DFT results

- low-pressure Mg3BN3: DD-r²SCANH theoretical band-gap energy 3.53 eV
- HfZr2TiO8 [P-42m, #111], -0.5% biaxial strain in the (100) plane: RS-DDH theoretical band-gap energy 5.41 eV
- monoclinic H2CdO2, +2% biaxial strain in the (001) plane: GLLB-SC theoretical band-gap energy 3.90 eV; vs experiment: H2CdO2 (P-3m1): band gap 4.45 eV (nanostructure, 40 nm, optical absorption)
- K3Cu3P2 [R-3m]: LC-ωPBE+SOC theoretical band-gap energy 6.24 eV
- AlBAs2 [P-4m2], on the lattice of AlBP2: HSE06 theoretical band-gap energy 0.89 eV
- Al2BP2As [P3m1, #156], -1% biaxial strain in the (10-10) plane: r2SCAN theoretical band-gap energy 1.29 eV
- zinc-blende SiGe: SOGGA11-X theoretical band-gap energy 2.76 eV; vs experiment: Si0.5Ge0.5 (alloy, amorphous): optical gap 1.43 eV (film, hydrogenated a-Si,Ge:H, about 50 at.% Ge, magnetron sputtered, Tauc plot)
- CuPbAsO4 [P-1], +0.75% biaxial strain in the (001) plane: DD-r²SCANH (remark: doubtful: a label or description may not fit the structure that was computed) theoretical band-gap energy 4.08 eV
- RaBi2O6 [P-31m, #162]: LDA theoretical band-gap energy 1.32 eV
- BaPtSb [P-6m2, #187]: HSE06 theoretical band-gap energy 0.00 eV; vs experiment: band gap 0 eV (a metal, no gap)
- Si3Ge2Sn [P3m1, #156], -1.6% uniaxial strain along [0001]: HSE06 theoretical band-gap energy 0.53 eV
- NaAsTe2 [R3m, #160]: DD-r²SCANH theoretical band-gap energy 0.99 eV
- SrHOI [P63mc, #186]: HSE06 theoretical band-gap energy 4.64 eV
- powellite (CaMoO4): RS-DDH theoretical band-gap energy 5.80 eV; vs experiment: band gap 4.5 eV (tetragonal scheelite, single crystal, optical absorption)
- Mg2TiPb [C2/m, #12]: PBEsol+DMFT theoretical band-gap energy 0.00 eV
- LiAgIn2S4 [I-4, #82]: HSE06 theoretical band-gap energy 2.37 eV